DFT results

DFT-PBE gives the point defect Se<sub>P</sub> (site 2 of 2) in monoclinic Na<sub>3</sub>BP<sub>2</sub> (No. 14) (site fraction 1/8) a theoretical widest gap near the Fermi level of 1.268 eV and a theoretical gap between filled and empty levels of 0.000 eV. SevenNet-l3i5 (machine-learned potential) predicts that a monoclinic ordered Ge<sub>0.5</sub>Si<sub>0.5</sub>O<sub>2</sub>(001) slab (No. 14) (7.0 Å slab) has a surface energy of 1.40 J/m². DFT-PBE gives the point defect P<sub>i</sub><sup>0</sup> in orthorhombic GaAl<sub>5</sub>P<sub>6</sub> (No. 21) (pure-element reservoirs, 24-atom supercell) a formation energy of 3.25 eV. DFT-r2SCAN gives monoclinic ordered Hf<sub>0.5</sub>Zr<sub>0.5</sub>Br<sub>2</sub>Cl<sub>2</sub> (No. 3) (remark: doubtful: it includes the strain energy of another functional's geometry) a formation energy of -1.94 eV per atom. r2SCAN+rVV10 gives rhombohedral PbPTe<sub>3</sub> (No. 148) a mean electron effective mass of 0.40 electron masses. Measurements on undoped SbSI (paraelectric, Pnma) find an optical gap of 1.95 eV (300 K, optical absorption edge). PBE+D3(BJ) gives the point defect Te<sub>I</sub> in orthorhombic SbSI (No. 62) (12.5% Te doping) a theoretical widest gap near the Fermi level of 1.017 eV and a theoretical gap between filled and empty levels of 0.030 eV. DFT (LDA) predicts that trigonal VPt<sub>3</sub>Se<sub>8</sub> (No. 164) (remark: doubtful: it includes the strain energy of another functional's geometry) has a formation energy of -0.36 eV per atom. PET-OMat-S (machine-learned potential) gives the point defect V<sub>S</sub><sup>0</sup> (next to 2 Mo and 1 Re) in orthorhombic MoReS<sub>2</sub>Te<sub>2</sub> (No. 44) (pure-element reservoirs, 24-atom supercell) a formation energy of 3.81 eV. DFT-PBE gives rhombohedral YBiAlGaO<sub>6</sub> (No. 146) (remark: doubtful: it includes the strain energy of another functional's geometry) an energy of mixing from Bi2AlGaO6 and Y2AlGaO6 in the R3 structure of 11.85 meV/atom. DFT-PBE predicts that an orthorhombic ordered In<sub>0.5</sub>Ga<sub>0.5</sub>As<sub>0.5</sub>Sb<sub>0.5</sub>(010) slab (No. 25) (11.0 Å slab) has an electron affinity of 4.23 eV. DFT-PBEsol predicts that a trigonal BAlN<sub>2</sub>(11-20) slab (No. 156) (7.1 Å slab) has a surface energy of 1.14 J/m². SevenNet-l3i5 (machine-learned potential) predicts that monoclinic ordered Al<sub>0.4</sub>In<sub>0.2</sub>Ga<sub>0.4</sub>Sb (No. 5) has a bulk modulus of 37 GPa. DFT-PBEsol gives a trigonal YF<sub>3</sub>(10-10) slab (No. 164) (17.0 Å slab) a theoretical band gap of 7.20 eV. DFT (LDA) gives a thin (10-10)-oriented layer of CdO (about 12 Å thick, with magnesium in place of the outermost cadmium) an ionization potential of 5.47 eV. DFT-r2SCAN predicts that an orthorhombic BaH<sub>2</sub>(001) slab (3.9 Å slab) has an electron affinity of 0.99 eV. DFT-r2SCAN gives the point defect Ga<sub>Si</sub> (next to 1 Hf, 2 Si, 4 Ti and 2 Zr) in triclinic ordered Hf<sub>0.25</sub>Zr<sub>0.25</sub>Ti<sub>0.5</sub>Si (No. 2) (site fraction 1/16) a density of states within about 0.4 eV of the Fermi level of 0.350 states/eV per atom. r2SCAN+D3(BJ) gives orthorhombic K<sub>2</sub>Se<sub>3</sub> (No. 36) a theoretical band gap of 0.95 eV. DFT-PBE gives a trigonal NiCuAl(11-20) slab (No. 156) (6.7 Å slab) a work function of 4.19 eV. DFT-r2SCAN gives the point defect Ge<sub>P</sub> in hexagonal SrCuP (No. 194) (site fraction 1/8) a lattice constant a of 4.109 Å, a lattice constant c of 8.622 Å, a mean distance from the doped site to its 3 nearest neighbours of 2.425 Å and a change in volume per atom of 1.529 %. MACE-MPA-0+D3(BJ) (machine-learned potential) gives the point defect S<sub>Se</sub><sup>0</sup> (next to 3 In) in trigonal ordered In<sub>0.25</sub>Ga<sub>0.75</sub>Se<sub>0.5</sub>S<sub>0.5</sub> (No. 156) (pure-element reservoirs, 32-atom supercell) a formation energy of -0.37 eV. HSE06@PBE predicts that the (11-20) surface of MgCdS2 (P3m1) (6.0 Å film) has a theoretical band gap of 3.65 eV. DFT-PBE gives the (110) surface of half-Heusler LuPtBi (F-43m) (11.8 Å film) a density of states within about 0.2 eV of the Fermi level of 0.192 states/eV per atom. Experiment gives BiSbSe2Te (alloy, R-3m) a band gap of 0.16 eV (300 K, onset of infrared transmittance). DFT-HSE06 predicts that rhombohedral BiSbSe<sub>2</sub>Te (No. 166) has a theoretical smallest direct gap of 0.654 eV. DFT-PBEsol gives monoclinic AlNO<sub>4</sub> (No. 4) a theoretical smallest direct gap of 5.643 eV.